| Formula | Space group | System | Theory | Volume per atom [Å³/atom] | experiment |
|---|---|---|---|---|---|
| orthorhombic Cu2ZnSnSe2S2 | Cmm2, orthorhombic | - | MACE-MPA-0 (machine-learned potential) | 22.1 | - |
| monoclinic Rb4Pd2SeS3 | Cm, monoclinic | - | MACE-MPA-0 (machine-learned potential) | 28.1 | - |
| orthorhombic Cr2Ni | Fmmm, orthorhombic | - | mBEEF | 10.7 | - |
| triclinic CsRb2GaF6 | P-1, triclinic | - | PBEsol | 19.2 | - |
| tetragonal RbMgAgTe2 | I-4m2, tetragonal | - | r2SCAN | 32.3 | - |
| Nb4InC2Te | P-6m2 | - | PBEsol | 15.6 | - |
| Zr2Ag3Ge | Pmm2 | - | r²SCAN+SOC | 18.5 | - |
| trigonal SrMgS2O8 | P-3m1, trigonal | - | PBEsol | 13.1 | - |
| rhombohedral ScAgTe2 | R3m, rhombohedral | - | HSE06 | 29.3 | - |
| NaKSeS | P3m1 | - | WC | 27.9 | - |
| hexagonal TiRhGe | P-62m, hexagonal | - | r2SCAN | 15.1 | - |
| RbBaAs | F-43m | - | r2SCAN | 42.0 | - |
| monoclinic Pb2SnZnTe4 | Pm, monoclinic | - | MS2 | 36.4 | - |
| wurtzite silicon carbide | - | uniaxially strained by +1% along [11-20] | PBEsol | 10.4 | unstrained SiC (P63mc): volume = 10.34 Å³/atom (diffraction) |
| Cs2SrF4 | I4/mmm | - | PBEsol | 23.4 | - |
| SrCa3O4 | Pm-3m | +1% biaxial strain in the (001) plane | PBEsol | 14.8 | - |
| rhombohedral Pb3Sn2S3Se2 | R3m, rhombohedral | - | HSE06 | 26.8 | - |
| rhombohedral CsNa2LaCl6 | R3, rhombohedral | - | r²SCAN+D3(BJ)-ATM | 30.0 | - |
| orthorhombic Sr2Bi2O7 | Imma, orthorhombic | - | MACE-MPA-0 (machine-learned potential) | 15.8 | - |
| tetragonal Zr3Pd4Sb4 | I-42m, tetragonal | - | rev-vdW-DF2 | 23.4 | - |
| L21 Co2MnSb | - | - | LDA | 12.6 | - |
| tetragonal GdVO4 (gadolinium vanadate) | P4/nbm, tetragonal | uniaxially strained by -1% along [110] | HSE06 | 12.0 | unstrained GdVO4 (I41/amd): volume = 13.63 Å³/atom (diffraction) |
| tetragonal RaAuSF | P4/nmm, tetragonal | - | PBEsol | 21.2 | - |
| cubic Ni6Zn2N | Fm-3m, cubic | - | HISS | 10.5 | - |
| PtRh | P4/mmm | - | OFR2 | 14.3 | - |
| rhombohedral Al3BSb4 | R3m, rhombohedral | - | MACE-MPA-0 (machine-learned potential) | 27.1 | - |
| monoclinic Ca2Cu3Ga | Cm, monoclinic | - | PET-OMat-S (machine-learned potential) | 19.3 | - |
| rhombohedral Ga3AlAs4 | R3m, rhombohedral | - | PBEsol | 22.7 | - |
| AuGaS2 | I-42d | - | r²SCAN+D4 | 20.9 | - |
| Eu2FeH6 | Fm-3m | -0.5% biaxial strain in the (001) plane | N12 | 10.1 | - |
| rhombohedral GaGeSi6 | R3, rhombohedral | - | PET-OMat-S (machine-learned potential) | 19.1 | - |
| orthorhombic AgInSn | Amm2, orthorhombic | - | PBEsol | 22.4 | - |